Calculated properties

At the r2SCAN level, K$_{3}$Mg$_{20}$In$_{14}$ (Pm-3m) shows a V/N of 25.0 Å^3/atom. Experiment gives it a volume of 25.20 Å³/atom (293 K, diffraction). According to r2SCAN, Ce$_{2}$H$_{2}$TeSe (P-3m1) has an electric field gradient (EFG) V$_{zz}$ at selenium nuclei of 2.58 ×10²¹ V/m² and a (V$_{xx}$ − V$_{yy}$)/V$_{zz}$ at the Se site of 0.00. According to r2SCAN, MgRu$_{4}$Si$_{3}$ (P4/mmm) has a maximum ρλ over the transport axes of 10.5 ×10⁻¹⁶ Ω m². According to r2SCAN, Ni$_{6}$Ga$_{2}$H (Fm-3m) has a n(Ni 3d) per atom summed over filled states of 8.9, a DOS-weighted average of E − E$_{F}$ over occupied Ni 3d states of -1.93 eV, a n(Ga 4s) per atom summed over filled states of 1.3, a DOS-weighted average of E − E$_{F}$ over occupied Ga 4s states of -7.38 eV, a n(Ga 4p) per atom summed over filled states of 2.5 and a DOS-weighted average of E − E$_{F}$ over occupied Ga 4p states of -4.24 eV. At the r2SCAN level, GdYPt$_{4}$Sn$_{2}$ (P-6m2) shows a heat of formation of -1.06 eV/atom. According to r2SCAN, Sc$_{6}$InSn (P4/mmm) has a total spin moment M$_{spin}$ with spin–orbit coupling (SOC) of 4.53 μB per formula unit. At the r2SCAN level, Mn$_{3}$FeNi$_{12}$ (P4/mmm) shows a n(Mn 3d) per atom summed over filled states of 5.7, a DOS-weighted average of E − E$_{F}$ over occupied Mn 3d states of -2.56 eV, a n(Fe 3d) per atom summed over filled states of 6.6, a DOS-weighted average of E − E$_{F}$ over occupied Fe 3d states of -3.64 eV, a n(Ni 3d) per atom summed over filled states of 8.8 and a DOS-weighted average of E − E$_{F}$ over occupied Ni 3d states of -2.22 eV. At the r²SCAN+rVV10 level, Tl$_{2}$MgSnSe$_{4}$ (I-42m) shows a m$_{e}$* of 0.40 m_0. At the r²SCAN+rVV10 level, Na3La2NpSe6 (C2/m) shows a largest local spin moment inside an integration sphere of 3.71 Bohr magnetons. According to r2SCAN, Sr$_{7}$Ge$_{6}$ (Pnma) has a n(Ge 4s) per atom summed over filled states of 1.6, a DOS-weighted average of E − E$_{F}$ over occupied Ge 4s states of -7.71 eV, a n(Ge 4p) per atom summed over filled states of 3.7 and a DOS-weighted average of E − E$_{F}$ over occupied Ge 4p states of -1.53 eV. At the r2SCAN level, YRhBi (F-43m) shows a minimum Rh–Bi interatomic distance of 2.87 Å and a minimum Y–Rh interatomic distance of 2.87 Å. According to r2SCAN, YbMnIrGe$_{2}$ (I-4m2) has a minimum Ir–Ge interatomic distance of 2.48 Å, a minimum Mn–Ge interatomic distance of 2.48 Å and a minimum Yb–Ge interatomic distance of 3.10 Å. According to r2SCAN, La2MgAu4Zn3 (P-4m2) has an abs(C$_{Q}$) for Mg of 3.16 MHz and a highest nuclear quadrupole resonance frequency of magnesium of 0.947 MHz. At the r²SCAN+rVV10 level, Li$_{2}$InGaTe$_{4}$ (I-4) shows a heat of formation of -0.73 eV/atom. According to r2SCAN, LaMgAu2Ga (I-4m2) has a Fermi-level density of states g(E$_{F}$) in the presence of SOC of 0.57 per eV per atom. According to r2SCAN, Pt$_{3}$In$_{5}$Sn (C2/c) has a maximum ρλ over the transport axes of 13.8 ×10⁻¹⁶ Ω m². According to r2SCAN, C11b Ti$_{2}$Pd has an imaginary part of the interband dielectric function at 3 eV of 11 and an imaginary part of the interband dielectric function at 5 eV of 9.9. According to r²SCAN+rVV10, RbSH·H$_{2}$O (Cmc2$_{1}$) has a hole effective mass along the a axis of 2.3 m_0, a hole eff. mass (c direction) of 3.2 m_0 and a hole effective mass along b of 19 m_0. According to r2SCAN, Pd$_{8}$GaAl$_{2}$ (C2/m) has a heat of formation of -0.62 eV/atom. According to r²SCAN+U, Cs$_{3}$Ca$_{2}$PuCl$_{9}$ (P-3m1) has a n(Cl 3p) per atom summed over filled states of 5.7 and a Cl 3p-band center vs. VBM (occupied states) of -5.80 eV. At the r2SCAN level, NbAlB$_{3}$ (Cmcm) (remark: metallic, and in good metals electrons carry most of the heat) shows a B/G of 1.58, a longitudinal wave velocity of 8.96 km/s, a shear sound velocity of 5.25 km/s, an average elastic wave velocity v$_{m}$ of 5.82 km/s, a Θ$_{D}$ of 818 K and a minimum lattice thermal conductivity κ$_{min}$ of 2.4 W/mK. According to r²SCAN+U, MgMn$_{2}$(BO$_{3}$)$_{2}$ (R-3) has a magnetic moment per atom of 0.00 Bohr magnetons per atom. According to r²SCAN+U, InV(PO$_{4}$)$_{2}$ (C2/m) has a convex hull distance ΔE$_{hull}$ of 0.0 meV atom⁻¹ and a mass density of 4.30 g/cc. At the r2SCAN level, MoRh2Pt (Ama2) shows an electric field gradient (EFG) V$_{zz}$ at molybdenum nuclei of -2.59 ×10²¹ V/m², a (V$_{xx}$ − V$_{yy}$)/V$_{zz}$ at the Mo site of 0.74, an abs(C$_{Q}$) for Mo of 1.38 MHz and a highest nuclear quadrupole resonance frequency of molybdenum of 0.381 MHz. At the r2SCAN level, BaLaZnNbO$_{6}$ (P1) shows a minimum Nb–O interatomic distance of 1.97 Å, a minimum Zn–O interatomic distance of 2.09 Å, a minimum La–O interatomic distance of 2.44 Å and a minimum Ba–O interatomic distance of 2.63 Å. According to r²SCAN shifted to the HSE06 gap, K$_{2}$B$_{2}$S$_{7}$ (C2/c) has a 589 nm refractive index for polarization 12° off the c-axis of 1.99, a refractive index at 589 nm for light polarized along b of 1.99 and a refractive index at 589 nm for light polarized at 45° to a of 2.33. At the r2SCAN level, the 119Sn Mössbauer spectrum of La$_{2}$Ni$_{3}$PdSn$_{4}$ (P-4m2) shows an average Mössbauer isomer shift (IS) referenced to CaSnO$_{3}$ or SnO$_{2}$ of 1.72 mm/s. At the HSE06 level, Ba$_{5}$Sb$_{8}$S$_{17}$ (C2/c) shows a theoretical minimum direct energy gap of 2.41 eV, a theoretical E$_{g}$ (with SOC) of 2.29 eV and a theoretical direct band gap with SOC of 2.34 eV. At the r2SCAN level, NiPtCu (P4/nmm) shows a magnetic moment per atom of 0.32 Bohr magnetons per atom. At the r²SCAN+U level, LaNiO2 (P4/mmm) shows a n(O 2p) per atom summed over filled states of 4.9 and a DOS-weighted average of E − E$_{F}$ over occupied O 2p states of -4.79 eV. At the r2SCAN level, Ba$_{2}$NiPd$_{3}$Sn$_{4}$ (P-4m2) shows a n(Sn 5s) per atom summed over filled states of 1.6, a DOS-weighted average of E − E$_{F}$ over occupied Sn 5s states of -7.33 eV, a n(Sn 5p) per atom summed over filled states of 3.0 and a DOS-weighted average of E − E$_{F}$ over occupied Sn 5p states of -2.57 eV. According to r²SCAN+rVV10, Pd$_{2}$IrSe$_{6}$ (C2/m) has an elastic modulus c$_{46}$ of 8.3 GPa.